GFN1-xTB (tight binding) gives ordered Ga0.5Al0.5P (P-4m2) ((100) in-plane biaxial strain of -0.8%) a cell volume per atom of 22 Å³/atom. DFT-PBEsol gives GeO7Sc2Si (Cm) an effective mass of electrons of 2.39 m_0. DFT-r2SCAN gives CdI2-type hafnium disulfide ((0001) in-plane biaxial strain of -1.5%) an effective mass of electrons of 0.52 m_0. MACE-MPA-0 (machine-learned potential) predicts that Sr2HfPbO6 (P4/mmm) has a cell volume per atom of 15 Å³/atom. rigid-ion Morse (force field) predicts that BaAl2TiO6 (P4/mmm) has a cell volume per atom of 11 Å³/atom. CHGNet 0.3.0 (machine-learned potential) gives In4P3As (R3m) a cell volume per atom of 27 Å³/atom. DFT-PBEsol predicts that C4Ta3W (R-3m) has a unit-cell parameter a of 3.126 Å, a cell parameter along the c axis of 30.58 Å, a density of 14.91 g/cm^3, a mean nearest-neighbour (NN) spacing of 2.202 Å, a smallest first-neighbour distance of tantalum of 2.209 Å and a largest Ta–ligand distance in the first coordination shell of 2.221 Å. DFT-PBE predicts that TaNbTe5 (Pm) (at 2 GPa) has a cell volume per atom of 35 Å³/atom. DFT-PBEsol predicts that Mn3Sn (P63/mmc) ((0001) in-plane biaxial strain of -1%) has a largest local magnetic moment (spin contribution) of 1.644 Bohr magnetons, a strain energy of 3.271 meV atom⁻¹ and an average in-plane stress (tensile positive) of -3.757 GPa. Experiment gives unstrained Mn3Sn (P63/mmc) an ordered moment of 3 μB (for Mn, by neutron diffraction). DFT-PBE predicts that CoFe (Cmmm) has a DOS near EF (about ±0.2 eV) of 0.854 states/eV per atom, a Fermi velocity averaged over the Fermi surface of 3.597 10⁵ m/s, a spin polarization P close to the Fermi level of -61.58 % and a largest local magnetic moment (spin contribution) of 2.540 Bohr magnetons. When Fe0.5Co0.5 (alloy) is measured, the ordered moment is 2.9 μB (for Fe, neutron diffraction). PBE+D3(BJ) gives Li3LaBi2 (P-3m1) a lowest Γ-point phonon frequency excluding acoustic modes (imaginary reported as negative) of 69.47 cm-1. PET-MAD-S 1.6 (machine-learned potential) predicts that La3Ni4Si4 (Immm) ((001) in-plane biaxial strain of -1%) has a cell volume per atom of 18 Å³/atom. GFN1-xTB (tight binding) predicts that ordered Sn0.25Si0.25Ge0.5 (P63mc) ((0001) in-plane biaxial strain of -0.8%) has a strain energy of 1.245 meV atom⁻¹ and an average in-plane stress (tensile positive) of -0.920 GPa. DFT (LDA) gives GaHSnSr (P3m1) a formation energy of -0.6 eV atom⁻¹. DFT-r2SCAN gives GaN3Sc2 (I4/mmm) a cell volume per atom of 11 Å³/atom. TPSS gives HfNiGe (P4/nmm) (remark: doubtful: it includes the strain energy of another functional's geometry) a formation energy of -0.7 eV atom⁻¹. DFT-PBE gives Ni2OSe (P4/mmm) (at 5 GPa) (remark: doubtful) a magnetization M of 0.3 μ_B/atom. rev-vdW-DF2 gives ordered GeS0.5Se0.5 (Pmn21) a cell volume per atom of 22 Å³/atom. PET-MAD-S 1.6 (machine-learned potential) predicts that Al7P2As5 (R3m) (-0.5% biaxial strain in the (0001) plane) has a cell volume per atom of 22 Å³/atom. PBE+U predicts that Co2Cr2O7 (Fdd2) has a largest local magnetic moment (spin contribution) of 2.860 Bohr magnetons. DFT-PBEsol predicts that AuIn2Sb2 (P-1) ((001) in-plane biaxial strain of +0.75%) has a DOS near EF (about ±0.2 eV) of 0.392 states/eV per atom, a strain energy of 1.069 meV atom⁻¹ and an average in-plane stress (tensile positive) of 0.867 GPa. DFT-PBEsol gives an atomically thin sheet of HfS2Se2Sn (+0.8% in-plane biaxial strain) a mean nearest-neighbour (NN) spacing of 2.603 Å, a thickness between the outermost atoms of 3.200 Å, a smallest first-neighbour distance of hafnium of 2.542 Å and a largest Hf–ligand distance in the first coordination shell of 2.719 Å. DFT-r2SCAN gives Cu6F18MnV2 (P-3m1) a largest local magnetic moment (spin contribution) of 4.610 Bohr magnetons. AM05 gives ordered Sc0.5Al0.5N (R-3m) a cell volume per atom of 10 Å³/atom.